Computed values

revTPSS predicts that a thin (110)-oriented layer of aluminum arsenide AlAs (about 14 Å thick, with P for the outermost As) has an ionization energy of 5.41 eV.
DFT (PBE) gives the alpha-NaFeO2-type BiKS2 (10-10) surface (4.8 Å film) an ionization energy of 4.08 eV.
hybrid DFT (HSE06) predicts that a (0 1 0) slab of yttrium scandium nitride YSc2N3 (Immm) (7.0 Å film) has an ionization energy of 3.92 eV.
PBE+rVV10L predicts that a thin (110)-oriented layer of sodium chloride NaCl (about 8 Å thick, with K for the outermost Na) has an ionization energy of 5.60 eV.
revPBE predicts that the hexagonal CdS (10-10) surface (10.9 Å film) has an ionization energy of 5.94 eV. In the lab, CdS (P63mc) shows an ionisation energy of 7.26 eV (photoemission).
DFT (PBEsol) gives the neutral point defect V_Te (site 5 of 6) in a sheet of Bi3SbTe6 (20-atom cell) (remark: doubtful) an ionization energy of 4.76 eV.
r2SCAN+D3(BJ) gives a two-dimensional (2D) nanosheet of Ga2TeSe (Cm) (2 layers) (remark: doubtful) an ionization energy of 5.55 eV.
optB88-vdW predicts that a two-dimensional (2D) nanosheet of SnSb2S2Te2 (R3m) (2 layers) (remark: doubtful) has an ionization energy of 3.60 eV.
DFT (PBE) predicts that the (0001) surface of SiGe (P-6m2) (6.5 Å film, hydrogen-capped) has an ionization energy of 4.56 eV.
vdW-DF gives a (1 1 0) slab of hafnium tin sulfide HfSnS4 (Imma) (5.1 Å film) an ionization energy of 5.85 eV.
DFT (PBEsol) gives the (010) surface of Zn2NCl (Pna21) (7.3 Å film) an ionization energy of 6.28 eV.
DFT (PBE) predicts that a thin (010)-oriented layer of hafnium oxide HfO2 (about 8 Å thick, with W for the outermost Hf) has an ionization energy of 5.48 eV.
PW91 predicts that the B4 MgO (11-20) surface (16.5 Å film) has an ionization energy of 5.66 eV. When MgO (Fm-3m) is measured, the ionisation energy is 9.1 eV (UPS).
HSE06@PBE predicts that the NaYOS (11-20) surface (P3m1) (6.4 Å film) has an ionization energy of 5.56 eV.
DFT (r2SCAN) gives the diamond cubic Si (0 0 1) surface (Fd-3m) (5.4 Å film, hydrogen-capped) an ionization energy of 5.56 eV.
DFT (PBEsol) predicts that the (001) surface of YNbO4 (P2/c) (10.5 Å film) has an ionization energy of 7.22 eV.
DFT (PBE) predicts that a (1 0 0) slab of indium gallium arsenide InGaAs2 (Pmn21) (4.2 Å film) has an ionization energy of 5.05 eV.
HSEsol gives the GeSc2Se2Te2 (1 0 0) surface (Imm2) (8.4 Å film) an ionization energy of 4.81 eV.
DFT (PBE) gives the A-type Y2O3 (11-20) surface (P-3m1) (3.6 Å film) an ionization energy of 4.54 eV.
HSE06@PBE gives the rutile SnO2 (0 0 1) surface (P42/mnm) (8.0 Å film) an ionization energy of 7.85 eV. As measured, SnO2 (rutile, P42/mnm) has an ionisation energy of 8.5 eV.
DFT (LDA) gives the vacancy-ordered double perovskite SnRb2Br6 (1 1 1) surface (Fm-3m) (19.1 Å film) an ionization energy of 6.13 eV.
DFT (PBE) gives the 2H-MnBaO3 (11-20) surface (P63/mmc) (5.8 Å film) (remark: not the ground state) an ionization energy of 4.14 eV.
DFT (LDA) predicts that the ZnCd2S2Se (0 1 0) surface (Cm) (4.0 Å film) has an ionization energy of 6.02 eV.
HSE06@PBE gives the zinc-blende GaP (1 1 0) surface (15.6 Å film) an ionization energy of 5.74 eV. As measured, it has an ionisation energy of 6.01 eV ((110) face).
DFT (LDA) gives a (1 1 0) slab of yttrium scandium indium nitride Y2Sc2InN5 (I4/mmm) (9.5 Å film) an ionization energy of 3.84 eV.
rSCAN predicts that a two-dimensional (2D) nanosheet of platinum sulfide PtS2 (P-3m1) (1 layer) has an ionization energy of 6.73 eV.
hybrid DFT (HSE06) predicts that the β-Ge3N4 (0001) surface (P63/m) (6.2 Å film) has an ionization energy of 7.05 eV.
hybrid DFT (HSE06) predicts that the SnGeTe2 (1 1 0) surface (P4/mmm) (15.3 Å film) (remark: doubtful: the step to a band edge, which was taken from another method's bands, may not hold here) has an ionization energy of 4.21 eV.
DFT (LDA) predicts that a two-dimensional (2D) nanosheet of Sc2Sb2SeS3Te2 (remark: doubtful) has an ionization energy of 6.37 eV.
DFT (PBE) predicts that the Li2ClF (1 1 0) surface (P4/mmm) (7.2 Å film) (remark: doubtful: the cells may differ in a second way, such as a distortion that only some of them made, so their differences needn't come from the stated change) has an ionization energy of 7.33 eV.
PBEsol+U gives a (10-10) film of ZnS (about 10 Å thick, with Te for the outermost S) an ionization energy of 4.48 eV.
r2SCAN+D4 predicts that the zinc-blende CdTe (1 1 0) surface (14.0 Å film) has an ionization energy of 5.53 eV. Experiment gives it an ionisation energy of 5.78 eV ((110) face, photothreshold).